## rutile ZnF2 (space group P42/mnm)
r2SCAN results
remark: doubtful
directionally averaged hole effective mass (harmonic mean): 3.176 m_0

## MgCdZnO3 (space group P3m1), -1% biaxial strain in the (11-20) plane
HSE06@PBE results
calculated electronic band gap: 2.8 eV

## ferroelectric orthorhombic HfO2, -1.5% biaxial strain in the (001) plane
PBE results
volume: 11 A^3/atom
experiment: unstrained HfO2 (P21/c): volume 11.53 Å³/atom (diffraction)

## wurtzite GaN
HSE06 results
calculated min. direct gap: 2.764 eV
experiment: band gap 3.42 eV (wurtzite, 300 K)

## NaBaCeAsO6 (space group F-43m), -4.5% biaxial strain in the (001) plane
LAK results
calculated min. direct gap: 2.473 eV

## CoAl3 (space group P4/mmm)
PBEsol results
volume: 14 A^3/atom

## Cu2O (space group Pn-3m), +2.4% biaxial strain in the (111) plane
PET-OMAD-S (machine-learned potential) results
volume: 13 A^3/atom
experiment: unstrained Cu2O (Pn-3m): volume 12.96 Å³/atom (diffraction)

## NbN (space group I41md)
PBE0@PBE results
calculated electronic band gap: 1.5 eV
experiment: NbN (phase not stated): band gap 0 eV (a metal, no gap)

## AlB5N6 (space group P-62m)
r2SCAN+D3(BJ) results
volume: 9 A^3/atom

## MgY2Te4 (space group P-6m2), +2% biaxial strain in the (0001) plane
LDA results
min. optical phonon freq. at Γ (imag. as negative): 25.00 cm^-1

## In3Ga3S2Se4 (space group Cm), -3% uniaxial strain along [100], other dimensions held
rev-vdW-DF2 results
electron effective mass: 0.08 m_0

## KNO3 phase IV, +3% biaxial strain in the (001) plane, other dimensions held
LDA results
average in-plane stress (tensile positive): 1.518 GPa

## Li2ScNbRh4 (space group R-3m)
PBEsol results
average DOS within approximately ±0.2 eV of the Fermi level: 0.496 states/eV per atom

## ordered InP0.25As0.75 (space group Pmm2), +2.4% biaxial strain in the (001) plane, other dimensions held
vdW-DF-cx results
energy relative to the unstrained structure: 11.55 meV atom⁻¹
average in-plane stress (tensile positive): 2.568 GPa

## Pb2FeTaO6 (space group P4/mmm), +2.4% biaxial strain in the (001) plane, other dimensions held
LDA results
remark: not the ground state
total magnetic moment per atom: 0.4 Bohr magnetons per atom

## ordered CuAl0.5Ga0.5O2 (space group P-3m1)
PBEsol results
bulk elastic modulus: 174 GPa

## InSe, nanosheet, +0.75% biaxial strain in its plane
MS2 results
electron effective mass: 0.20 m_0

## CuAlI3Br (space group Cm), at 1.5 GPa
HSE03 results
calculated electronic band gap: 1.3 eV

## CsO3Cl (space group R3m)
PBE results
static dielectric constant ε0: 6

## Mg6ZnS7 (space group R-3m), -2% uniaxial strain along [0001]
PBEsol results
cell length a: 3.664 Å
lattice parameter c: 61.22 Å
theoretical density: 3.049 g/cm³
mean NN distance: 2.564 Å
minimum distance from Zn to its nearest neighbors: 2.528 Å
largest Zn–ligand distance in the first coordination shell: 2.528 Å

## Li2NbBiO6 (space group R-3), +2.25% biaxial strain in the (0001) plane
HSE06@PBE results
calculated min. direct gap: 2.804 eV

## ordered W0.5Mo0.5S2 (space group C2/m), at 3 GPa
HSEsol results
calculated electronic band gap: 1.1 eV
experiment: W0.5Mo0.5S2 (alloy, P63/mmc) at ambient pressure: band gap 1.4 eV (photoluminescence at ambient conditions)

## SnSSe (space group P3m1), +1.6% biaxial strain in the (0001) plane
PBE+D3(BJ) results
volume: 24 A^3/atom

## Au2AgSb (space group P-6m2)
SevenNet-l3i5 (machine-learned potential) results
formation energy: 0.1 eV/atom

## La2MnSnO6 (space group C2/m), -2% uniaxial strain along [100]
PET-OMat-S (machine-learned potential) results
energy relative to the unstrained structure: 2.419 meV atom⁻¹
σ_uniaxial (tensile > 0): -2.798 GPa

## In3Ga2AlN6 (space group P3m1), +4.5% shear strain between [11-20] and [1-100]
PBE results
electron effective mass: 0.09 m_0

## ordered W0.25Mo0.75S1.5Se0.5 (space group P-6m2), +2.25% uniaxial strain along [11-20], other dimensions held
PBE+D3(BJ) results
directionally averaged hole effective mass (harmonic mean): 0.761 m_0
energy relative to the unstrained structure: 5.688 meV atom⁻¹
σ_uniaxial (tensile > 0): 4.647 GPa

## ordered PtNiGe0.5Si0.5 (space group P-6m2)
PBE results
volume: 13 A^3/atom

## rock-salt SnSb (space group Fm-3m), +2% uniaxial strain along [111], other dimensions held
PBE results
remark: doubtful: the k-mesh, or the interpolation on it, may be too coarse
average DOS within approximately ±0.2 eV of the Fermi level: 0.488 states/eV per atom
⟨vF⟩: 12.86 10⁵ m/s

## ordered W0.5Mo0.5Te2 (space group P21/m)
LDA+SOC results
average DOS within approximately ±0.4 eV of the Fermi level: 0.345 states/eV per atom

## PtVSi (space group P63/mmc), -1.5% biaxial strain in the (0001) plane
PBEsol results
strain component in the direction normal to (0001): 1.529 %

## Ga6P2As3Sb (space group Cm), +2.25% shear strain between [100] and [010]
r2SCAN results
mean NN distance: 2.417 Å
minimum distance from P to its nearest neighbors: 2.358 Å
largest P–ligand distance in the first coordination shell: 2.432 Å